Formula, Symmetry, Case, Functional, Remark, Result, measured
Al3ZnNi4, P4/mmm, -, PBE, doubtful: it includes the strain energy of another functional's geometry, formation energy -0.55 eV/atom, -
SbBiO4, Cmcm, -, PET-MAD-S 1.6 (machine-learned potential), without LO-TO splitting, highest zone-center phonon frequency 942 cm-1, "SbBiO4 (C2/c): highest zone-centre phonon 783 cm⁻¹ (powder, Raman)"
Sc2YN3, P-3m1, -, PW91, -, density of states within about 0.2 eV of the Fermi level 0.021 states/eV per atom, -
Cu5In3O4, P2, -, vdW-DF-cx, doubtful, density of states within about 0.4 eV of the Fermi level 0.183 states/eV per atom, -
Zn5CdSTe5, P3m1, -, PET-MAD-S 1.6 (machine-learned potential), -, lowest optical phonon at the zone centre (negative if imaginary) 24.34 cm⁻¹, -
AlInScN3, C2/m, -, PBEsol, -, lattice constant a 16.27 Å; lattice constant b 3.128 Å; lattice constant c 5.330 Å; density 5.925 g/cm³; mean distance to the nearest neighbour 2.151 Å; β of the conventional cell 109.0 °, -
Cd2SSe, P3m1, (10-10) in-plane biaxial strain of +0.8%, Stillinger-Weber (force field), -, "energy relative to the unstrained cell 1.243 meV/atom; mean in-plane stress, positive in tension 0.926 GPa", -
K2PtBr4 (potassium bromoplatinite), P4/mmm, (001) in-plane biaxial strain of +2.4%, r2SCAN, -, mean electron effective mass 0.79 m_e, -